{"compound": "monoclinic AlNbO4", "space_group": "C2/m", "system": "+2.4% uniaxial strain along [100]", "method": "revPBE", "atomic volume [A^3/atom]": 12.4}
{"compound": "AgAuMn2As2", "space_group": "P-4m2", "system": "on the lattice of AgCuMn2As2", "method": "DFT (PBE)", "total magnetic moment per atom [μB/atom]": 1.12}
{"compound": "hcp Ag", "system": "started as hcp", "method": "DFT (PBE)", "electronic density of states near the Fermi level (within about 0.2 eV) [states/eV per atom]": 0.292, "average electron speed at the Fermi level [10⁵ m/s]": 13.14, "energy difference ΔE with respect to the R-3m phase [meV per atom]": 1.39}
{"compound": "KScNb2O6", "space_group": "No. 38", "method": "DFT (PBEsol)", "electronic density of states near the Fermi level (within about 0.2 eV) [states/eV per atom]": 0.327}
{"compound": "VNbN2", "space_group": "No. 156", "system": "at 3 GPa", "method": "DFT (PBE)", "atomic volume [A^3/atom]": 11.8}
{"compound": "PtCoNi2Si4", "space_group": "No. 6", "method": "MACE-MPA-0 (machine-learned potential)", "lowest optical phonon frequency at Γ (imaginary shown as negative) [cm⁻¹]": 96.44}
{"compound": "ScAuSi", "space_group": "No. 187", "system": "-1.5% biaxial strain in the (0001) plane", "method": "DFT (r2SCAN)", "atomic volume [A^3/atom]": 17.4, "experimental value": "unstrained ScAuSi (P-6m2): volume = 17.42 Å³/atom (diffraction)"}
{"compound": "V3O2F4", "space_group": "No. 31", "system": "on the lattice of Mn3O2F4", "method": "RPBE", "total magnetic moment per atom [μB/atom]": 0.78}
{"compound": "Nb2GeSn", "space_group": "No. 187", "method": "DFT (PBE)", "lowest optical phonon frequency at Γ (imaginary shown as negative) [cm⁻¹]": 91.26}
{"compound": "MgAl3B8", "space_group": "Pmmm", "method": "DFT (PBE)", "electronic density of states near the Fermi level (within about 0.4 eV) [states/eV per atom]": 0.104}
{"compound": "Bi4SbO4I", "space_group": "No. 12", "method": "DFT (r2SCAN)", "atomic volume [A^3/atom]": 21.1}
{"compound": "ScAlTe2H2", "space_group": "Pmm2", "method": "DFT (r2SCAN)", "theoretical band gap [eV]": 0.00}
{"compound": "CsGaVO4", "space_group": "No. 44", "method": "PBE+U", "formation enthalpy [eV atom⁻¹]": -2.31}
{"compound": "RhCu", "space_group": "No. 65", "system": "at 12 GPa", "method": "DFT (PBE)", "atomic volume [A^3/atom]": 12.7}
{"compound": "BaCaTiNbO6", "space_group": "No. 99", "system": "at 5 GPa", "method": "PET-MAD-S 1.6 (machine-learned potential)", "atomic volume [A^3/atom]": 12.4}
{"compound": "HfZrTi2O8", "space_group": "No. 6", "method": "DFT (PBE)", "atomic volume [A^3/atom]": 11.8}